First-principles data

| formula | symmetry | system | theory | remark | result | measured |
|---|---|---|---|---|---|---|
| Co2Ni2Cu intermetallic | Immm | - | MACE-MPA-0 (machine-learned potential) | - | incompressibility 188 GPa | - |
| ZnTe | P6422 | (10-10) surface, 13.5 Å film | PBE | - | ionization potential (IP) 4.91 eV | ZnTe (cubic): ionisation energy 5.76 eV (298 K, photoelectric threshold) |
| BaNCSCl | P21/m | As substituting for C (As_{C}), with 25% arsenic | HSE06@PBE | doubtful | computed largest gap near EF 1.690 eV | - |
| α-elemental iron | - | - | AM05 | - | atomic volume 10.8 Å³ per atom | volume 11.84 Å³/atom (diffraction) |
| Ge2SiC | R3m | - | SevenNet-l3i5 (machine-learned potential) | doubtful: it relaxed to a cell whose proportions differ from the given one's by over 8% | atomic volume 16.3 Å³ per atom | - |
| tetragonal strontium hafnium oxide | - | - | LDA | - | effective mass of electrons 0.62 mₑ | - |
| Fe2Co6PdPtNi6 | I4mm | - | EAM (force field) | - | atomic volume 11.5 Å³ per atom | - |
| Cd7HgSe6Te2 | Amm2 | neutral Te-on-Cd antisite (site 4 of 4), 32-atom cell | HSEsol | - | computed largest gap near EF 0.856 eV; computed E_LUMO − E_HOMO 0.856 eV | - |
| Ca3GeS | Pnma | N substituting for S (N_{S}), with 12.5% nitrogen | HSE06 | doubtful | net μ_spin per cell 1 μ_B | - |
| α-moly disilicide (001) surface | I4/mmm | 15.6 Å thick | LDA | - | surface formation energy 2.67 J m⁻² | - |
| anti-NiAs-type niobium(III) nitride | - | - | PBE | - | near-Fermi-level density of states (DOS, window half-width ≈ 0.2 eV) 0.201 states/eV per atom; average Fermi velocity 4.733 10⁵ m/s | - |
| silver telluride (AgTe3) | Im-3m | - | revPBE+D3(BJ) | - | atomic volume 27.3 Å³ per atom | AgTe3 (R3m): volume 28.44 Å³/atom (diffraction) |
| tantalum tungsten molybdenum silicide (TaWMoSi6) | Fmm2 | (100) surface, 9.1 Å thick | r2SCAN | - | surface formation energy 2.29 J m⁻² | - |
| Mg5Zn2O7 | C2/m | (100) surface, 9.4 Å film | PBE | doubtful: it includes the strain energy of another functional's geometry | surface formation energy 1.16 J m⁻² | - |
| ordered Ge0.875Si0.125 | C2/m | - | RPBE | - | computed largest gap near EF 0.429 eV; computed E_LUMO − E_HOMO 0.429 eV | - |
| SnSi5C3Ge3 | P3m1 | - | WC | - | near-Fermi-level density of states (DOS, window half-width ≈ 0.4 eV) 0.128 states/eV per atom | - |